At the HSE level, the Ba2Zn2PAsO (010) surface (space group Cm, no. 8) (film 6.1 angstroms in thickness) shows a calculated E_g of 1.42 eV.

At the HSE level, Cu2FeSnS4 (space group P-42m) shows a calculated E_g of 0.85 eV. When Cu2FeSnS4 (I-42m) is measured, the band gap is 1.3 eV.

According to r²SCAN, the KHoS2 (11-20) surface (space group R-3m, no. 166) (film 4.0 angstroms in thickness) (remark: not the ground state) has a calculated E_g of 1.81 eV.

At the revM11 level, Ag2CdSiSeTe3 (space group Cm, no. 8) shows a calculated E_g of 5.25 eV.

At the HSE level, MnSe (space group P63mc) (remark: not the ground state) shows a calculated E_g of 1.79 eV. When MnSe (P63mc) is measured, the band gap is 3.5 eV (nanostructure, optical gap).

According to HISS, the (001) surface of Mg6Pt5Ag (space group P2/m) (13.7 Å film) has a calculated E_g of 0.00 eV.

According to GGA-PBEsol, the Cd2OSe (100) surface (space group Pnma, no. 62) (film 9.0 angstroms in thickness) has a calculated E_g of 0.00 eV.

According to HSE, the (010) surface of Ga3Al2P4Sb (space group Imm2) (5.9 Å film) has a calculated E_g of 0.00 eV.